[r2SCANh] ordered Hf₀.₁₂₅Ti₀.₈₇₅C₂O₆ (P1̄): calculated SOC-corrected band gap = 3.28 eV, density ρ = 2.89 g/cm^3, energy relative to the most stable decomposition products = 36 meV atom⁻¹
[an estimate of Ce³⁺'s light (PBEsol ΔSCF and a learned potential's force constants, scaled to measurement)] BaBrS (Immm): estimated Ce³⁺ 5d→4f emission energy = 2.58 eV
[r2SCAN] LaN₂Sr (C2/m): formation energy per atom = -1.06 eV per atom
[r2SCAN] BaN₂Si (Cmce): density ρ = 5.27 g/cm^3, energy relative to the most stable decomposition products = -132 meV atom⁻¹, cohesive energy (E_coh) = 5.43 eV per atom
[r2SCAN] TaV2C (Cmcm): modulus of rigidity = 164 GPa, Young's modulus E = 409 GPa
[r2SCAN] Ga₃Ti₅Zn(101̄1) surface (P6₃/mcm): surface energy per unit area = 1.91 J/m2
[r2SCAN] Hf₂S₃ (C2/m): V/N = 19.8 Å³/atom
[HSE06+D3] AgAs₂In₃S₂ (P4̄m2): calculated direct band gap = 0.79 eV, calculated SOC-corrected band gap = 0.73 eV, density ρ = 5.42 g/cm^3, energy relative to the most stable decomposition products = 43 meV atom⁻¹